Computed values

According to MS2, TiVSi4 (space group Amm2) (remark: doubtful: it includes the strain energy of another functional's geometry) has a formation energy per atom of -0.29 eV atom⁻¹.
At the SevenNet-l3i5 (machine-learned potential) level, rock-salt zinc(II) oxide (-3% biaxial strain parallel to (110)) shows an average volume per atom of 9.9 Å^3/atom. In experiments on unstrained ZnO (P63mc), the volume is 11.90 Å³/atom (293 K, diffraction).
According to PBE, palladium (space group Fm-3m) has a C44 of 66.11 GPa. Experiment gives Pd (Fm-3m) a C44 of 72 GPa (cubic, single crystal, 298 K, adiabatic).
According to GFN1-xTB (tight binding), HfTi3O8 (space group Pmmm) has an average volume per atom of 9.8 Å^3/atom.
According to PET-OMAD-S (machine-learned potential), AuCuSn2 (space group P-3m1) has a C44 of 36.33 GPa.
At the GLLB-SC level, PbSnO2 (space group P4mm) (uniaxial strain ε = -1% along [001]) shows a mh* (harmonic average over directions) of 2.752 m0.
At the PBE+U level, NiGa2O4 (space group R3m) shows a largest atomic spin magnetic moment of 1.790 μ_B.
According to PBE, GaYN2 (space group P3m1) has a calculated minimum direct band gap of 1.023 eV.